DFT results

Compound; Symmetry; Case; Theory; Remark; Result; experimental value
Al12MoCrTi2; P4/mmm; -; DFT (PBEsol); -; "density of electronic states g(E) within roughly 0.4 eV on either side of the Fermi level 0.418 states/eV per atom; near-EF spin polarization 3.84 %; highest spin magnetic moment among all atomic sites 1.772 μB"; -
LiBGeO4; I-4; -2.4% biaxial strain in the (001) plane; HSE06@PBE; -; theoretical energy band gap 6.72 eV; -
CaC2-type BaC2; -; -; DFT (PBEsol); -; "lowest zone-center optical phonon frequency (negative if imaginary) 155.6 cm^-1; ε∞ (isotropic average) 3.617"; -
GaInAs2; Pmc21; -; DFT (PBE); -; "density 5.218 g cm⁻³; average nearest-neighbor distance 2.538 Å; a-axis length 4.201 Å; unit-cell parameter b 7.308 Å; unit-cell parameter c 6.932 Å; As-site bond length averaged over the 4 nearest neighbours 2.587 Å"; -
Zn2Mg3O5; I4/mmm; -; DFT-LDA; -; CBM effective mass 0.27 m0; -
MgO; -; -0.8% uniaxial strain along [111]; PBE+D3(BJ); -; volume 9.4 Å3/atom; unstrained MgO (Fm-3m): volume 9.34 Å³/atom (diffraction)
CuTlO2; P4/mmm; at 12 GPa, started as P4mm; SevenNet-0 (machine-learned potential); -; H − H(P4/mmm) 0.000 meV/atom; -
W4Hf3Si5; Cm; -0.75% biaxial strain in the (001) plane; DFT (PBE); -; theoretical energy band gap 0.00 eV; -
Al3InO6; R3; +2% biaxial strain in the (0001) plane, other dimensions held; PBEsol+D3(BJ); -; "energy relative to the unstrained structure 12.69 meV/atom; mean in-plane normal stress in the tension-positive convention 10.39 GPa"; -
VTiHfN3; I4mm; -; optB88-vdW; doubtful: it includes the strain energy of another functional's geometry; ΔHf -1.77 eV/atom; -
Heusler TiAlRu2; Fm-3m; -; DFT-LDA; without LO-TO splitting; highest optical phonon frequency at Γ 339 cm^-1; -
beta-CuI; P63mc; -; HSE06 hybrid DFT; -; theoretical Eg^dir 2.707 eV; CuI (F-43m): band gap 3.0 eV
Pd; -; -; r2SCAN meta-GGA; -; "density of electronic states g(E) within roughly 0.2 eV on either side of the Fermi level 2.059 states/eV per atom; Fermi velocity averaged over the Fermi surface 2.914 10⁵ m/s; Voigt–Reuss–Hill shear modulus 39.68 GPa; E_Hill 111.1 GPa; C11 214.4 GPa; C12 171.6 GPa"; shear modulus 43 GPa (polycrystal, 298 K, coarse-grained, ultrasonic), Young's modulus 121 GPa (isotropic mean value), C11 227.1 GPa (single crystal, 300 K), C12 176.1 GPa (fcc, 0 K)
Zn4SeTe3; Pm; -; DFT-LDA; -; hole effective mass (harmonic mean over directions) 0.193 m0; -
NbTi4N5; R-3m; -0.8% uniaxial strain along [0001]; DFT (PBEsol); -; "a-axis length 2.996 Å; unit-cell parameter c 36.68 Å; density 6.190 g cm⁻³; average nearest-neighbor distance 2.108 Å; shortest Nb–X distance (X in the first shell) 2.184 Å; maximum first-shell bond length around niobium 2.184 Å"; -
TaNbLi2O6; R-3; R-3 order with 0% unlike pairs; LAK; doubtful: it includes the strain energy of another functional's geometry; ΔHf -2.94 eV/atom; -
MgCd2Te3; Immm; -; DFT (PBEsol); -; volume 26.7 Å3/atom; -
Ta2Mn2O7; Fd-3m; -; DFT (PBE); "not the ground state; doubtful: it includes the strain energy of another functional's geometry"; ΔHf -2.40 eV/atom; -
TiSSe; P-3m1; at 2 GPa; r2SCAN meta-GGA; -; density of electronic states g(E) within roughly 0.2 eV on either side of the Fermi level 0.218 states/eV per atom; -
SnHf4GeSi2O16; P-4m2; -; MACE-MPA-0 (machine-learned potential); -; volume 11.9 Å3/atom; -
Al2SeS; P-3m1; -; PET-OMAD-S+D3(BJ) (machine-learned potential); -; ΔHf -0.74 eV/atom; -
SnS; -; 2D sheet; DFT-LDA; -; IP 4.58 eV; -
Li2NiZrO4; C2/m; -; DFT (PBE); doubtful; CBM effective mass 2.37 m0; -
Rb4CoGe2O7; P-1; -; PBE+U; -; volume 20.9 Å3/atom; -
alpha-GaAsO4; P3121; -; RPBE; -; theoretical Eg^dir 3.304 eV; -
ThSbTe; P4/nmm; +1.5% biaxial strain in the (001) plane; r2SCAN meta-GGA; -; "density of electronic states g(E) within roughly 0.2 eV on either side of the Fermi level 0.381 states/eV per atom; energy relative to the unstrained structure 4.663 meV/atom; mean in-plane normal stress in the tension-positive convention 1.687 GPa"; -
GeSSe; P3m1; -; r2SCAN+rVV10; -; theoretical Eg^dir 0.934 eV; -
InCuPCl; P-6m2; -; SevenNet-0 (machine-learned potential); without LO-TO splitting; highest optical phonon frequency at Γ 247 cm^-1; -
Sc2CaGe2; P4mm; -; PET-OMAD-S (machine-learned potential); -; volume 29.3 Å3/atom; -
Zn5Ge; R32; -; PET-OMat-S (machine-learned potential); doubtful: it relaxed to a cell whose proportions differ from the given one's by over 8%; ΔHf 0.08 eV/atom; -
Ag2AuTi; P4/mmm; -; PET-OMat-S (machine-learned potential); -; volume 17.7 Å3/atom; -
MoAg; Cmmm; +1.2% uniaxial strain along [100]; DFT (PBEsol); -; lowest zone-center optical phonon frequency (negative if imaginary) 90.78 cm^-1; -